First-principles data

RaS (Cmcm) / hybrid DFT (HSE06) / calculated smallest direct gap 3.21 eV
HgMnS2 (P-4m2) / hybrid DFT (HSE06) / calculated smallest direct gap 1.96 eV
BiHLa4O9S3 (P21/c) / hybrid DFT (HSE06) / calculated smallest direct gap 1.39 eV
AsBa2NSr (Ama2) / hybrid DFT (HSE06) / calculated smallest direct gap 1.60 eV / mass density 5.12 g/cm³ / decomposition energy (negative if stable) 31 meV/atom
SrAgAs (P63/mmc) / hybrid DFT (HSE06) / calculated smallest direct gap 0.36 eV
KO2Sb (C2/c) / hybrid DFT (HSE06) / calculated smallest direct gap 3.06 eV / mass density 4.10 g/cm³ / decomposition energy (negative if stable) -34 meV/atom
R-Nb2O5 / hybrid DFT (HSE06) / calculated smallest direct gap 4.44 eV [measured: Nb2O5 (orthorhombic, Pbam): band gap 3.5 eV]
NOP (P32) / hybrid DFT (HSE06) / calculated smallest direct gap 7.42 eV
BeC2Li2N4 (P42/nnm) / hybrid DFT (HSE06) / calculated smallest direct gap 5.49 eV / mass density 1.58 g/cm³
CaF6Pb (R-3) / hybrid DFT (HSE06) / calculated smallest direct gap 5.99 eV
CuITeZn (P3m1) / hybrid DFT (HSE06) / calculated smallest direct gap 2.33 eV / mass density 5.51 g/cm³ / decomposition energy (negative if stable) 14 meV/atom
I4Sn (P-43m) / hybrid DFT (HSE06) / calculated smallest direct gap 1.43 eV [measured: I4Sn (Pa-3): optical gap 2.6 eV (film, UV-vis absorption)]
F6LiRbSi (F-43m) / hybrid DFT (HSE06) / calculated smallest direct gap 9.98 eV
Cd2P3I (C2/c) / hybrid DFT (HSE06) / calculated smallest direct gap 2.32 eV / mass density 5.08 g/cm³ / decomposition energy (negative if stable) 21 meV/atom [measured: Cd2P3I (Cc): band gap 1.83 eV]
AuNa2Sb (Cmcm) / hybrid DFT (HSE06) / calculated smallest direct gap 0.72 eV
S7Te (Cm) / hybrid DFT (HSE06) / calculated smallest direct gap 3.00 eV
KLiO (P63/mmc) / B3LYP / calculated smallest direct gap 4.45 eV / mass density 2.45 g/cm³
Ca6N2SeSi (R32) / hybrid DFT (HSE06) / calculated smallest direct gap 1.05 eV / mass density 2.88 g/cm³ / decomposition energy (negative if stable) -6 meV/atom
Hg7O36Sr5Ti12 (P-1) / hybrid DFT (HSE06) / calculated smallest direct gap 3.28 eV
CuPt-type In0.5Ga0.5As / hybrid DFT (HSE06) / calculated smallest direct gap 0.50 eV [measured: In0.5Ga0.5As (alloy, F-43m): band gap 0.72 eV (polycrystal, 300 K, direct, n = 5e16 to 2.5e18 cm-3, photoconductivity)]
Sn3AsBr3 (R3m) / hybrid DFT (HSE06) / calculated smallest direct gap 1.14 eV
antiperovskite AuORb3 (Pm-3m) / hybrid DFT (HSE06) / calculated smallest direct gap 1.14 eV / mass density 4.54 g/cm³ / decomposition energy (negative if stable) 11 meV/atom
HgI3Rb (Ama2) / hybrid DFT (HSE06) / calculated smallest direct gap 2.46 eV
CsLuO2 (R3) / hybrid DFT (HSE06) / calculated smallest direct gap 4.04 eV
PbCl2-type S2Th (Pnma) / hybrid DFT (HSE06) / calculated smallest direct gap 1.76 eV
As4Si2Th (Cccm) / hybrid DFT (HSE06) / calculated smallest direct gap 0.74 eV
Rb2ZnO2 (I4/mmm) / hybrid DFT (HSE06) / calculated smallest direct gap 3.45 eV
Ba3Cd4Mn2Sb6 (C2/m) / hybrid DFT (HSE06) / calculated smallest direct gap 0.92 eV / calculated band gap with SOC 0.80 eV
BiBr6Ir (R3) / optB86b-vdW / calculated smallest direct gap 1.59 eV
NaO8Pa3 (Cmmm) / hybrid DFT (HSE06) / calculated smallest direct gap 4.63 eV
Ruddlesden–Popper Li2Nb2O7Sr (I4/mmm) / hybrid DFT (HSE06) / calculated smallest direct gap 3.53 eV / mass density 4.71 g/cm³ / decomposition energy (negative if stable) 10 meV/atom
grumiplucite (Bi2HgS4) (C2/m) / hybrid DFT (HSE06) / calculated smallest direct gap 1.76 eV [measured: band gap 1.41 eV (powder, diffuse reflectance)]